Formula	Space group	System	Functional	Result	measured
ThTe2I2	C2/m	-	r2SCAN+D3(BJ)	unit-cell edge length a 7.686 angstrom; cell parameter along the b axis 14.43 angstrom; c 7.788 angstrom; density 6.087 g/cm3; avg. NN distance rNN 2.992 angstrom; angle β between the conventional lattice vectors a and c 110.6 °	a = 7.642, b = 14.336, c = 7.727 Å (diffraction, on the paper's own axes)
Hf1 O6 Ru1 Sr2	I4/m, #87	F_O defect (4-fold site), doped with 16.7% fluorine	LDA	unit-cell edge length a 5.600 angstrom; c 8.036 angstrom; average distance from the dopant site to its 2 nearest neighbors 2.133 angstrom; relative change in volume per atom 1.975 %	-
Ge4 Se3 Sn2 Te3	Cm, #8	Sb_Te defect (site 2 of 2), doped with 16.7% antimony	PBEsol	unit-cell edge length a 7.095 angstrom; cell parameter along the b axis 12.42 angstrom; c 7.339 angstrom; average distance from the dopant site to its 6 nearest neighbors 2.926 angstrom; relative change in volume per atom -1.207 %	-
Cu1 F4 In1	C2/m, #12	Ge_In defect, 1/5 substitution	PBEsol	unit-cell edge length a 6.795 angstrom; cell parameter along the b axis 7.242 angstrom; c 3.330 angstrom; average distance from the dopant site to its 6 nearest neighbors 2.219 angstrom; relative change in volume per atom -2.931 %	-
Ba2 O6 Te1 Zn1	Fm-3m, #225	Au_Zn defect, 1/4 substitution	PBEsol	unit-cell edge length a 8.208 angstrom; average distance from the dopant site to its 6 nearest neighbors 2.176 angstrom; relative change in volume per atom 2.439 %	-
TiIrO4	Cmmm	-	PBEsol	unit-cell edge length a 6.406 angstrom; cell parameter along the b axis 6.441 angstrom; c 3.060 angstrom; density 7.997 g/cm3; avg. NN distance rNN 1.967 angstrom; shortest interatomic distance 1.963 angstrom	-
CrSi2-type TaGe2	-	-	PBEsol	unit-cell edge length a 4.944 angstrom; c 6.738 angstrom; density 11.39 g/cm3; avg. NN distance rNN 2.655 angstrom; shortest interatomic distance 2.649 angstrom	a = 4.958, c = 6.751 Å (CrSi2 type), density = 11.392 g/cm³ (CrSi2 type, X-ray density)
FeCo2O4	Imma	-	r²SCAN	unit-cell edge length a 5.787 angstrom; cell parameter along the b axis 5.859 angstrom; c 8.255 angstrom	-
O6 Te1 Tl6	R-3, #148	-	PBE	unit-cell edge length a 9.723 angstrom; c 11.20 angstrom; density 7.873 g/cm3; avg. NN distance rNN 2.177 angstrom; shortest interatomic distance 1.976 angstrom	-
Hf1 O6 Sr2 Ti1	I4/m, #87	Ni_Ti defect, 1/4 substitution	PBEsol	unit-cell edge length a 5.577 angstrom; c 7.989 angstrom; average distance from the dopant site to its 6 nearest neighbors 1.902 angstrom; relative change in volume per atom -1.484 %	-
Al3 Ni2 Ru1	P2/m, #10	-	r²SCAN	unit-cell edge length a 4.033 angstrom; cell parameter along the b axis 3.018 angstrom; c 6.379 angstrom; density 6.749 g/cm3; avg. NN distance rNN 2.482 angstrom; average distance between Ni and its 14 nearest neighbours 2.678 angstrom	-
Al1 As1 Ga2 P2	P3m1, #156	-	PBEsol	unit-cell edge length a 3.903 angstrom; c 9.567 angstrom; density 3.991 g/cm3; avg. NN distance rNN 2.371 angstrom; shortest interatomic distance 2.350 angstrom	-